Simulation summary

Formula; Space group; Case; Functional; Remark; Result; experimental value
Sr-Pd-In compound SrPdIn; C2/m, monoclinic; -; r²SCAN+SOC; -; D(E) averaged from about 0.2 eV below to about 0.2 eV above E_F 0.582 states/eV per atom; -
potassium tellurate; I4/mmm, tetragonal; -; TM; -; formation enthalpy -1.56 eV atom⁻¹; -
Hf2ZrIn3; Cmmm; -; rev-vdW-DF2; doubtful: it includes the strain energy of another functional's geometry; formation enthalpy -0.27 eV atom⁻¹; -
Li2CaOS; P4/mmm; -; RPA@r²SCAN; -; formation enthalpy -2.17 eV atom⁻¹; -
B5N2P2As; I-4m2; -; MACE-MPA-0 (machine-learned potential); -; "elastic stiffness coefficient c44 143.8 GPa; ν_H 0.266; empirically predicted hardness H_V 15.96 GPa; polycrystalline longitudinal sound velocity 9.419 km s⁻¹; isotropic aggregate V_S 5.322 km s⁻¹; θ_D from the mean sound velocity 825.1 K"; -
tungsten aluminum oxide (WAlO4); Cmmm, orthorhombic; (001) in-plane biaxial strain of +1%; r²SCAN-L; -; atomic volume 10.1 Å³ per atom; unstrained WAlO4 (C2/m): volume 9.78 Å³/atom (diffraction)
cesium tin thallium chloride (CsSnTlCl6); P312, trigonal; -; PBEsol; -; atomic volume 36.5 Å³ per atom; -
NiPd2Zn; Fm-3m; -; PBEsol; -; frequency of the lowest Γ-point optical mode (negative values denote imaginary frequencies) 156.5 cm⁻¹; -
LaInGaSn; Pmmm; -; LDA; -; D(E) averaged from about 0.2 eV below to about 0.2 eV above E_F 0.468 states/eV per atom; -
PdCu2In; P4/mmm; -; MACE-MPA-0 (machine-learned potential); -; bulk modulus K 119 GPa; -
Ag2CdSiSe4; I-42m, tetragonal; uniaxially strained by -0.5% along [001]; HSE06; -; average lateral strain 0.196 %; -
Cu-Pd-Sn compound CuPd2Sn; Fm-3m, cubic; -; HSE06; -; formation enthalpy -0.57 eV atom⁻¹; -
HfZrN2O; I4mm, tetragonal; at a pressure of 3 GPa; PBEsol; without LO-TO splitting; highest phonon wavenumber at q = 0 (without LO–TO splitting) 800 cm⁻¹; -
MgBeGe2P4; I-4; on the lattice of MgBeSn2P4; HSE06; -; calculated bandgap energy 1.66 eV; -
HfPdGeSi; Pmn21, orthorhombic; -; PET-MAD-S 1.6 (machine-learned potential); -; "Hill-averaged shear modulus G_H 21.28 GPa; Young's modulus (Voigt–Reuss–Hill average) 60.34 GPa; ν_H 0.418; polycrystalline longitudinal sound velocity 4.036 km s⁻¹; isotropic aggregate V_S 1.517 km s⁻¹; θ_D from the mean sound velocity 198.1 K"; -
Ga2Al4N3As3; Pmm2, orthorhombic; -; optB88-vdW; -; atomic volume 16.1 Å³ per atom; -
ordered NbGe0.75Sn0.25; Pm, monoclinic; -; LDA; -; D(E) averaged from about 0.2 eV below to about 0.2 eV above E_F 0.639 states/eV per atom; -
Ta-Ru-Ni-Cu compound TaRuNiCu; Pmmm, orthorhombic; (001) in-plane biaxial strain of -2.4%; HSE06; -; "D(E) averaged from about 0.2 eV below to about 0.2 eV above E_F 0.111 states/eV per atom; strain energy per atom 22.95 meV atom⁻¹; average in-plane stress (tensile positive) -12.06 GPa"; -
Ag-Cu-Ni-Sn compound Ag3CuNi2Sn2; Amm2, orthorhombic; -; PBEsol; without LO-TO splitting; highest phonon wavenumber at q = 0 (without LO–TO splitting) 205 cm⁻¹; -
Ba-Au-Al compound Ba2AuAl7; P-4m2, tetragonal; -; OFR2; -; atomic volume 22.8 Å³ per atom; -
ordered Cs0.5Na0.5S; Imm2, orthorhombic; -; PBEsol; -; "frequency of the lowest Γ-point optical mode (negative values denote imaginary frequencies) 82.04 cm⁻¹; mean electronic dielectric constant ε_∞ 3.149; isotropically averaged refractive index n(λ → ∞) 1.774"; -
TiTaMnNi; F-43m; on the lattice of TiTaMnIr; HSE06; -; "D(E) averaged from about 0.2 eV below to about 0.2 eV above E_F 0.126 states/eV per atom; spin polarization around the Fermi energy 20.49 %; largest local spin magnetic moment μ_spin 1.167 μ_B"; -
vanadium selenide (V2Se); P4/nmm, tetragonal; -; r²SCAN+rVV10; -; D(E) averaged from about 0.2 eV below to about 0.2 eV above E_F 0.755 states/eV per atom; -
yttrium scandium carbide (YScC); P2/m, monoclinic; uniaxially strained by +0.8% along [010]; HSE06; without LO-TO splitting; highest phonon wavenumber at q = 0 (without LO–TO splitting) 552 cm⁻¹; -
Ba6Bi3IBr2; C2/m, monoclinic; same cell size and shape as Sr6Bi3IBr2; r2SCAN; without LO-TO splitting; highest phonon wavenumber at q = 0 (without LO–TO splitting) 123 cm⁻¹; -
Zr-Cu-Al compound ZrCuAl2; Cmcm, orthorhombic; -; PBEsol; -; ρ(300 K) 88.2 μΩ cm; -
Ni-Au compound NiAu7; Fm-3m, cubic; -; LAK; -; D(E) averaged from about 0.2 eV below to about 0.2 eV above E_F 0.339 states/eV per atom; -
cubic Cs2NaAlF6; -; (001) in-plane biaxial strain of +2%; PET-OMat-S (machine-learned potential); -; frequency of the lowest Γ-point optical mode (negative values denote imaginary frequencies) 74.93 cm⁻¹; -
Sc3As2S; Immm; at 5 GPa; LDA; -; atomic volume 17.6 Å³ per atom; -
tetragonal SnTiO3; P4mm; -; PET-OMAD-S (machine-learned potential); -; "elastic stiffness coefficient c44 36.22 GPa; highest Γ-point phonon frequency of the simulation cell 826.3 cm⁻¹; ν_H 0.272; polycrystalline longitudinal sound velocity 5.043 km s⁻¹; isotropic aggregate V_S 2.821 km s⁻¹; θ_D from the mean sound velocity 399.4 K"; -
tantalum vanadium boride (TaVB4); P6/mmm, hexagonal; -; LDA; -; formation enthalpy -0.76 eV atom⁻¹; -
MgB2GeN4; I-42m, tetragonal; uniaxially strained by -1.2% along [100]; rev-vdW-DF2; -; "strain energy per atom 0.967 meV atom⁻¹; uniaxial stress σ (positive in tension) -2.736 GPa"; -